phosphorus (Cmce), (010) plane strained biaxially by +2.4%, remaining dimensions unchanged
functional: PBE+D3(BJ)
remark: without LO-TO splitting
highest-frequency Γ mode without LO–TO splitting: 443 cm⁻¹
experiment: unstrained P (orthorhombic A17 black phosphorus, Cmce): highest zone-centre phonon = 467 cm⁻¹ (Raman)

AlB2-type zirconium diboride, biaxial ε_∥ = -3.6%, (0001) plane
functional: PW91
remark: without LO-TO splitting
highest-frequency Γ mode without LO–TO splitting: 911 cm⁻¹

indium monosulfide (P-6m2), biaxial ε_∥ = +1.5%, (0001) plane
functional: PET-MAD-S 1.6+D3(BJ) (machine-learned potential)
remark: without LO-TO splitting
highest-frequency Γ mode without LO–TO splitting: 293 cm⁻¹
experiment: unstrained InS (Pnnm): highest zone-centre phonon = 317.6 cm⁻¹ (single crystal, 300 K, Raman scattering)

Fe2Co5Pd3 (P3m1)
functional: SevenNet-0 (machine-learned potential)
remark: without LO-TO splitting
highest-frequency Γ mode without LO–TO splitting: 326 cm⁻¹

PtPd2NiGe2 (P-4m2)
functional: MACE-MPA-0 (machine-learned potential)
remark: without LO-TO splitting
highest-frequency Γ mode without LO–TO splitting: 253 cm⁻¹

HfNiGe2Si2 (C2)
functional: PET-OMat-S (machine-learned potential)
remark: without LO-TO splitting
highest-frequency Γ mode without LO–TO splitting: 355 cm⁻¹

CdHgSnS4 (I-4)
functional: PBE
remark: without LO-TO splitting
highest-frequency Γ mode without LO–TO splitting: 316 cm⁻¹

OsBC (P-6m2)
functional: PBE
remark: without LO-TO splitting
highest-frequency Γ mode without LO–TO splitting: 1189 cm⁻¹

ordered Cd0.5Hg0.5Te (P-4m2), -2% uniaxial strain parallel to [100]
functional: PBEsol
remark: without LO-TO splitting
highest-frequency Γ mode without LO–TO splitting: 148 cm⁻¹

Sr2PtSeO6 (C2/m), cell parameters taken from Sr2PtTeO6
functional: PBEsol
remark: without LO-TO splitting
highest-frequency Γ mode without LO–TO splitting: 630 cm⁻¹

HfZr3O8 (Immm)
functional: MACE-MPA-0 (machine-learned potential)
remark: without LO-TO splitting
highest-frequency Γ mode without LO–TO splitting: 729 cm⁻¹

InTaS2Se2 (Pm)
functional: PBE+D3(BJ)
remark: without LO-TO splitting
highest-frequency Γ mode without LO–TO splitting: 328 cm⁻¹

Ca2PbSnO6 (I4/m)
functional: PET-OMat-S (machine-learned potential)
remark: without LO-TO splitting
highest-frequency Γ mode without LO–TO splitting: 680 cm⁻¹

FeSiAs (F-43m)
functional: LDA
remark: without LO-TO splitting
highest-frequency Γ mode without LO–TO splitting: 293 cm⁻¹

wurtzite Si0.5Ge0.5, biaxial ε_∥ = +2.4%, (10-10) plane
functional: PBEsol
remark: without LO-TO splitting
highest-frequency Γ mode without LO–TO splitting: 395 cm⁻¹
experiment: Si0.5Ge0.5 (diamond-type random alloy, Fd-3m): highest zone-centre phonon = 490 cm⁻¹ (film, 300 K, Raman scattering)

zinc-blende ZnS (F-43m), +2% uniaxial strain along [111], other dimensions held
functional: PBEsol
remark: without LO-TO splitting
highest-frequency Γ mode without LO–TO splitting: 272 cm⁻¹
experiment: unstrained ZnS (F-43m): highest zone-centre phonon = 277 cm⁻¹ (Raman scattering at room temperature)

Cu3Au-type PdCu3, (001) plane strained biaxially by +2%, remaining dimensions unchanged
functional: PBEsol
remark: without LO-TO splitting
highest-frequency Γ mode without LO–TO splitting: 230 cm⁻¹

Pd2AuAg (C2/m)
functional: EAM (force field)
remark: without LO-TO splitting
highest-frequency Γ mode without LO–TO splitting: 188 cm⁻¹

reidite (zirconium silicate)
functional: PBEsol
remark: without LO-TO splitting
highest-frequency Γ mode without LO–TO splitting: 875 cm⁻¹
experiment: highest zone-centre phonon = 887 cm⁻¹ (298 K, Raman)

BiRuFe2O6 (R3)
functional: SevenNet-0 (machine-learned potential)
remark: without LO-TO splitting
highest-frequency Γ mode without LO–TO splitting: 522 cm⁻¹

w-boron nitride
functional: PBEsol
remark: without LO-TO splitting
highest-frequency Γ mode without LO–TO splitting: 1116 cm⁻¹
experiment: BN (hexagonal, AA' stacking, P63/mmc): highest zone-centre phonon = 1367 cm⁻¹ (infrared spectroscopy)

ordered Ge0.25Si0.75 (R3m), biaxial ε_∥ = +2.4%, (0001) plane
functional: Tersoff (force field)
remark: without LO-TO splitting
highest-frequency Γ mode without LO–TO splitting: 499 cm⁻¹
experiment: Ge0.25Si0.75 (diamond-type random alloy, Fd-3m): highest zone-centre phonon = 502 cm⁻¹ (film, 300 K, Raman scattering)

tantalum pentoxide (Cmmm), -2.4% strain along [001], no Poisson relaxation
functional: PBE
remark: without LO-TO splitting
highest-frequency Γ mode without LO–TO splitting: 840 cm⁻¹

B1 scandium nitride
functional: PBE
remark: without LO-TO splitting
highest-frequency Γ mode without LO–TO splitting: 281 cm⁻¹
experiment: ScN (Fm-3m): highest zone-centre phonon = 340.7 cm⁻¹ (film, spectroscopic ellipsometry)

magnesium orthosilicate (P-3m1), biaxial ε_∥ = -3%, (10-10) plane
functional: PBEsol
remark: without LO-TO splitting
highest-frequency Γ mode without LO–TO splitting: 1004 cm⁻¹
experiment: unstrained Mg2SiO4 (spinel, Fd-3m): highest zone-centre phonon = 837 cm⁻¹ (powder, micro-Raman)

rutile GeO2 (P42/mnm), +2.25% biaxial strain in the (110) plane
functional: MACE-MPA-0 (machine-learned potential)
remark: without LO-TO splitting
highest-frequency Γ mode without LO–TO splitting: 744 cm⁻¹
experiment: unstrained GeO2 (rutile, P42/mnm): highest zone-centre phonon = 870 cm⁻¹ (single crystal, B2g, Raman)

In3GaSbP3 (R3m), -1.5% biaxial strain in the (0001) plane
functional: PBE
remark: without LO-TO splitting
highest-frequency Γ mode without LO–TO splitting: 300 cm⁻¹

NaCl-type aluminum arsenide
functional: PBEsol
remark: without LO-TO splitting
highest-frequency Γ mode without LO–TO splitting: 195 cm⁻¹
experiment: AlAs (zinc blende, F-43m): highest zone-centre phonon = 363 cm⁻¹ (Raman)

antiperovskite Sr3SnO (Pm-3m), -1% uniaxial strain along [110]
functional: PET-MAD-S 1.6 (machine-learned potential)
remark: without LO-TO splitting
highest-frequency Γ mode without LO–TO splitting: 263 cm⁻¹

B2 TiPt (Pm-3m)
functional: LDA
remark: without LO-TO splitting
highest-frequency Γ mode without LO–TO splitting: 151 cm⁻¹

Li2AgSb (Cmcm), biaxial ε_∥ = +1.6%, (001) plane
functional: PBE
remark: without LO-TO splitting
highest-frequency Γ mode without LO–TO splitting: 332 cm⁻¹

ordered WS1.5Se0.5 (P3m1), (0001) plane strained biaxially by +1%, remaining dimensions unchanged
functional: PBE+D3(BJ)
remark: without LO-TO splitting
highest-frequency Γ mode without LO–TO splitting: 425 cm⁻¹